{"compound": "PbRhLi2", "space_group": "F-43m", "method": "r2SCAN+rVV10", "V/N [A^3/atom]": 16}
{"compound": "PtCu26", "space_group": "Fm-3m", "method": "DFT (r2SCAN)", "V/N [A^3/atom]": 12}
{"compound": "AlB2-type TiB2", "space_group": "P6/mmm", "method": "r2SCAN+rVV10", "V/N [A^3/atom]": 8, "measured": "volume = 8.59 Å³/atom (diffraction)"}
{"compound": "Cu", "method": "DFT (r2SCAN)", "V/N [A^3/atom]": 11, "measured": "volume = 11.50 Å³/atom (diffraction)"}
{"compound": "Na7Lu8MgS16", "space_group": "R-3m", "method": "hybrid DFT (HSE06)", "V/N [A^3/atom]": 21}
{"compound": "SnLa2Te", "space_group": "P4/mmm", "method": "r2SCAN+rVV10", "V/N [A^3/atom]": 35}